Computed values

| Compound | Space group | System | observed | Method | Remark | Result |
|---|---|---|---|---|---|---|
| Co3NiSi2 | P21/m | - | - | DFT-LDA | - | shortest distance between two atoms 2.250 Å |
| ordered Ta0.5Nb0.5P | Imm2 | neutral Nb-on-Ta antisite defect, -2% biaxial strain in the (001) plane ({001} in the parent tetragonal cell), 36-atom supercell, referenced to the pure elements | - | MS2 | doubtful: it includes the strain energy of another functional's geometry | defect formation energy -0.11 eV |
| CaPbTi2O6 | P4/mmm | - | - | r²SCAN | - | volume 11.8 Å³/atom |
| ordered Sb2Se1.5Te1.5 | Pm | 2D slab, 1 ML | - | HSE | doubtful | electron affinity 4.59 eV |
| anti-K2NiF4-type Ca4P2O | - | (100)-oriented surface, slab thickness = 11.1 Å | - | PBE+D4 | doubtful: it includes the strain energy of another functional's geometry | surface energy 0.97 J/m2 |
| In8Te2Se3S3 | P3m1 | Pb substituting for In (site 6 of 8), 12.5% Pb | - | PBE+D3(BJ) | - | lattice constant a 4.075 Å; lattice constant c 33.35 Å; mean distance from the doped site to its 4 nearest neighbours 2.927 Å; change in volume per atom 2.308 % |
| beta-InGaO3 | - | (100)-oriented surface, slab thickness = 19.0 Å | - | GGA-PBE | - | electron affinity 4.82 eV |
| In3GaP2As2 | P-4m2 | Sn at the Ga position, substituted fraction x = 1/4 | - | MACE-MPA-0 (machine-learned potential) | - | substitution energy 0.87 eV |
| AuCu3Sn4 | C2/m | (010)-oriented surface, slab thickness = 10.5 Å | - | RPBE | - | density of states within about 0.2 eV of the Fermi level 0.336 states/eV per atom |
| InGaAlAs3 | - | (11-20) film, about 8 Å thick (on the ordered crystal's own axes), with P for the outermost As | - | DFT-LDA | - | electron affinity 4.31 eV |
| In6AsP2Sb3 | P31m | (10-10) surface, 13.4 Å film | - | WC | - | ionization energy 4.62 eV |
| ordered Ge0.2Si0.8 | R3m | neutral Si vacancy (site 1 of 8), supercell size: 40 atoms, chemical potential limit: Si-rich | - | SCAN | doubtful: it includes the strain energy of another functional's geometry | defect formation energy 3.53 eV |
| Al2GaNP2 | P3m1 | (11-20) surface, 7.3 Å film | - | GGA-PBE | - | calculated band gap 1.46 eV |
| 1T-TiSSe | P3m1 | sheet, 4 layers | - | rev-vdW-DF2 | - | density of states within about 0.2 eV of the Fermi level 0.230 states/eV per atom |
| Ta2Si | I4/mcm | neutral H interstitial defect, 24-atom supercell | - | GGA-PBEsol | - | largest shift of a host atom 0.048 Å |
| Na3Ag2Cl5 | Immm | (010) surface, 5.5 Å film | - | GGA-PBE | doubtful: it includes the strain energy of another functional's geometry | surface energy 0.10 J/m2 |
| ordered HgSe0.4Te0.6 | R3m | - | - | r2SCAN+D3(BJ) | doubtful: it includes the strain energy of another functional's geometry | energy of formation -0.17 eV/atom |
| ZrMoSeTe3 | Pm | - | - | r2SCAN+rVV10 | doubtful: it includes the strain energy of another functional's geometry | energy of formation -0.66 eV/atom |
| ordered CsI0.25Br0.75 | Im-3m | - | - | GGA-PBE | - | energy of formation -1.78 eV/atom |
| Al4P2AsSb | Cm | (010)-oriented surface, slab thickness = 10.1 Å | - | HSE | - | calculated smallest direct gap 1.559 eV |
| Mo2S3Se | P21/m | sheet, 2 layers | - | optB88-vdW | - | hole mass (harmonic mean over directions) 0.983 m_e |
| ordered Si0.5Ge0.25Sn0.25 | P3m1 | (11-20)-oriented surface, hydrogen-terminated film, 6.2 Å thick | - | SevenNet-l3i5 (machine-learned potential) | - | surface energy relative to the bulk and H2 molecules 0.334 J/m² |
| Cd3Br4Cl2 | P-1 | sheet, 2 layers | - | DFT-LDA | - | ionization energy 7.55 eV |
| Li3Au | Fm-3m | - | - | rSCAN | doubtful: it includes the strain energy of another functional's geometry | energy of formation -0.39 eV/atom |
| BAs | P63/mmc | 2D slab, thickness of 2 layers | - | rev-vdW-DF2 | - | ionization energy 5.15 eV |
| Fe2CoNi | Pmmm | - | - | EAM (force field) | - | shear modulus (Hill average) 46.18 GPa; Young's modulus (Hill average) 124.9 GPa; Poisson's ratio (Hill average) 0.352; longitudinal speed of sound in a polycrystal 4.911 km/s; transverse speed of sound in a polycrystal 2.349 km/s; elastic Debye temperature 349.7 K |
| CaIn2Si2 | P4mm | Mg substituting for In, 25% Mg | - | r²SCAN | - | lattice constant a 4.310 Å; lattice constant c 7.361 Å; mean distance from the doped site to its 10 nearest neighbours 3.021 Å; change in volume per atom -1.859 % |
| Ag6InSn | Pmm2 | neutral Ag vacancy (site 4 of 4), 32-atom cell, from the pure elements | - | revPBE | doubtful: it includes the strain energy of another functional's geometry | defect formation energy 0.56 eV |
| GaAlNAs | P3m1 | C substituting for As, 25% C | - | GGA-PBEsol | - | density of states within about 0.4 eV of the Fermi level 0.142 states/eV per atom |
| stishovite (SiO2) | P42/mnm | - | optical gap 8.75 eV (single crystal, 290 K, optical absorption threshold) | HSE06@PBE | - | calculated widest gap near the Fermi level 7.160 eV; calculated gap between filled and empty levels 7.160 eV |
| Zn2C | P42/mnm | (001)-oriented surface, slab thickness = 8.2 Å | - | r²SCAN | - | mean distance to the nearest neighbour 1.964 Å; distance between the film's outermost nuclei 6.375 Å; shortest distance between two atoms 1.899 Å |
| PdSi | P213 | As at the Si position, substituted fraction x = 1/16 | - | SevenNet-0 (machine-learned potential) | - | substitution energy 0.54 eV |